Simulation summary

compound	space group	system	functional	mean atomic volume [Å³/atom]	measured
TlZnCsF₄	No. 107	under uniaxial strain of +3% in the [001] direction	r²SCAN+SOC	19	-
SnGe6Si	P3m1	at 0.5 GPa	revTPSS	24	-
face-centered cubic gold	-	-	PET-OMAD-S (machine-learned potential)	17	volume = 16.88 Å³/atom (293 K, diffraction)
Ba2CaRuSe6	I4/m	-	r²SCAN	28	-
ordered Ba₀.₅Sr₀.₅TiO₃	No. 225	-	AM05	12	-
ScCu4ZnAl2	P4/mmm	-	r²SCAN	14	-
SnCu₃	No. 194	+2% isotropic strain within the (0001) plane	r²SCAN+SOC	14	unstrained SnCu3 (Cmcm): volume = 14.29 Å³/atom (293 K, diffraction)
AgCd₂Nb	No. 123	-	r²SCAN+SOC	19	-
VW₃Si₂C₆	No. 156	-	HSE	12	-
Cd₂Ir₃Zr₂	No. 166	-	mBEEF	19	-
LuMoN3	Ama2	-	GGA-PBEsol	14	-
MgSi	No. 63	-	LDA	18	-